DFT results

| compound | symmetry | system | lab value | method | remark | result |
|---|---|---|---|---|---|---|
| Mo1 Se2 | - | sheet, lattice fixed to that of MoS2 | - | DFT (PBEsol) | - | mean nearest-neighbor separation 2.496 angstrom; vertical height h between the lowest and highest atoms 3.429 angstrom; average distance from the Se site to its 3 nearest neighbors 2.496 angstrom |
| Sb4Si3O12 | I-43d | - | - | MACE-MPA-0 (machine-learned potential) | - | ΔH_f -2.19 eV atom⁻¹ |
| tetragonal Fe1 Nb1 O6 Sn2 | P4/mmm, #123 | - | - | DFT (PBEsol) | - | ΔH_f -1.71 eV atom⁻¹ |
| Cu3PS2Se2 | C2 | - | - | HSE06+D4 | - | theoretical bandgap energy 1.34 eV |
| tetragonal As1 Ba2 O6 Ta1 | P4/mmm, #123 | - | - | MACE-MPA-0 (machine-learned potential) | - | C44 61.64 GPa; ν (Hill average) 0.265; polycrystalline longitudinal sound velocity 5.354 km s⁻¹; aggregate shear-wave velocity V_S 3.026 km s⁻¹; Debye temperature from elastic constants 409.5 K |
| tetragonal Au1 Te2 Tl1 | I-4m2, #119 | ε_biax = -1.5% in the (001) plane | - | MACE-MPA-0 (machine-learned potential) | - | frequency of the lowest Γ-point optical mode (negative values denote imaginary frequencies) 25.91 cm⁻¹ |
| tetragonal Cu2 Mg1 | I4/mmm, #139 | under uniaxial strain of +3% in the [100] direction, other dimensions fixed | - | PET-MAD-S 1.6 (machine-learned potential) | - | strain energy 3.496 meV per atom; longitudinal stress in uniaxial tension (+) or compression (−) 2.654 GPa |
| rocksalt LaSe | - | pressure: 6 GPa | LaSe (Fm-3m) at ambient pressure: volume 27.60 Å³/atom (diffraction) | PET-OMat-S (machine-learned potential) | - | V/N 26.3 Å³ per atom |
| CdHgZn3S5 | R3m | -0.75% biaxial strain in the (11-20) plane | - | DFT (PBEsol) | - | c lattice constant 48.30 angstrom; ρ_calc 5.215 g cm⁻³; mean nearest-neighbor separation 2.365 angstrom; shortest bond length from Zn to its first coordination sphere 2.305 angstrom; longest center-to-vertex distance in the Zn coordination polyhedron 2.367 angstrom; perpendicular strain ε_⊥ along the (11-20) normal 0.780 % |
| rhombohedral Bi1 Ge1 Sb1 Te4 | R3m, #160 | ε_biax = -0.5% in the (0001) plane | - | DFT-LDA | doubtful: the gap is so narrow that the bands may be inverted | electron band mass 0.11 m_0 |
| rhombohedral Ge2 S1 Se3 Sn2 | R-3m, #166 | - | - | DFT (PBEsol) | - | V/N 23.1 Å³ per atom |
| rhombohedral Ge2 Si1 Sn1 | R-3m, #166 | ε_biax = +2.25% in the (0001) plane | - | DFT (PBE) | - | mean density of states in a window of roughly ±0.2 eV centred on E_F 0.145 states/eV per atom; strain energy 8.120 meV per atom; ⟨σ_∥⟩ (tension positive) 2.216 GPa |
| tetragonal Co2 Ni1 Pt1 | P4/mmm, #123 | - | - | WC | - | magnetic moment 1.17 μB per atom |
| calcite-type GaBO3 | - | ε_biax = -3% in the (0001) plane | - | PBE0@PBE | - | theoretical bandgap energy 6.77 eV |
| monoclinic Cu3 Ni3 Sn2 | Pm, #6 | uniaxially strained by +1.5% along [001] | - | DFT (PBEsol) | - | a 5.269 angstrom; b-axis lattice constant 4.230 angstrom; c lattice constant 5.401 angstrom; ρ_calc 9.568 g cm⁻³; mean nearest-neighbor separation 2.543 angstrom; shortest bond length from Ni to its first coordination sphere 2.533 angstrom |
| tetragonal Ba2 O6 Ti1 Zr1 | P4/mmm, #123 | uniaxially strained by +1% along [001] | unstrained Ba2 O6 Ti1 Zr1 (alloy, Pm-3m): band gap 3.3 eV (diffuse reflectance) | DFT (PBE) | - | theoretical bandgap energy 2.22 eV |
| Ga1 Sb3 Se4 Te2 | - | sheet, in-plane strain: +1.5%, biaxial | - | PET-OMAD-S+D3(BJ) (machine-learned potential) | - | strain energy 1.831 meV per atom; mean normal membrane stress (tension positive) 0.725 N/m |
| orthorhombic Ga1 In1 N2 | Pmmn, #59 | - | - | DFT (PBEsol) | - | a 3.475 angstrom; b-axis lattice constant 4.826 angstrom; c lattice constant 6.152 angstrom; ρ_calc 6.843 g cm⁻³; mean nearest-neighbor separation 1.980 angstrom |
| tetragonal Al2 As1 P1 | P-4m2, #115 | uniaxially strained by -1.5% along [001] | - | GFN1-xTB (tight binding) | - | strain energy 0.907 meV per atom; longitudinal stress in uniaxial tension (+) or compression (−) -0.868 GPa |
| tetragonal Al2 Co1 Ni1 | P4/mmm, #123 | pressure: 16 GPa | - | DFT-LDA | - | (V − V_0)/V_0 -6.775 % |
| tetragonal Ca1 O2 Sn1 | P4mm, #99 | - | - | rev-vdW-DF2 | doubtful | hole eff. mass (directional harmonic avg.) 1.087 m_0 |
| monoclinic Ge3 Si1 | C2/m, #12 | ε_biax = +0.8% in the (100) plane | - | DFT (PBEsol) | - | V/N 22.5 Å³ per atom |
| K3Cl2Br | P-6m2 | - | - | PET-MAD-S 1.6 (machine-learned potential) | - | V/N 32.8 Å³ per atom |
| tetragonal As1 Ba1 P1 Pd2 | P4mm, #99 | - | - | DFT (PBE) | - | C33 75.85 GPa; C44 25.10 GPa |